| Crystal | Space group | System | Functional | Remark | Result | measured |
|---|---|---|---|---|---|---|
| GeK2MgS3Se | Cm | - | vdW-DF2 | - | energy of mixing from K2MgGeSe4 and K2MgGeS4 in the I-42m structure 4.885 meV/atom | - |
| GaInN2 | P-4m2 | -1% equibiaxial strain in (100) | PET-OMat-S (machine-learned potential) | - | volume 13.6 Å³/atom | - |
| AuO | I4_1/a | - | PET-OMAD-S (machine-learned potential) | - | mean lattice thermal conductivity at 300 K 6.035 W/(m K); lattice thermal conductivity across the c axis at 300 K 5.584 W/(m K); lattice thermal conductivity along the c axis at 300 K 6.939 W/(m K); mean lattice thermal conductivity at 300 K with a single isotope of each element 6.043 W/(m K) | - |
| KNaO4Zn3 | Cm | - | PBEsol+U | - | calculated smallest direct gap 1.531 eV | - |
| Cd2Mg4Se5Te | P1 | +1% [001] uniaxial strain | r2SCAN | - | static permittivity 7.8 | - |
| AlNiP | P-6m2 | - | PBEsol+DMFT | - | calculated band gap 0.00 eV | - |
| GeInSb2 | R-3m | - | optB88-vdW | - | volume 27.8 Å³/atom | - |
| beta-magnesium silicide | - | - | PET-OMAD-S (machine-learned potential) | without LO-TO splitting | top optical phonon 278 cm-1 | highest zone-centre phonon = 266.9 cm⁻¹ (300 K, infrared-active TO mode) |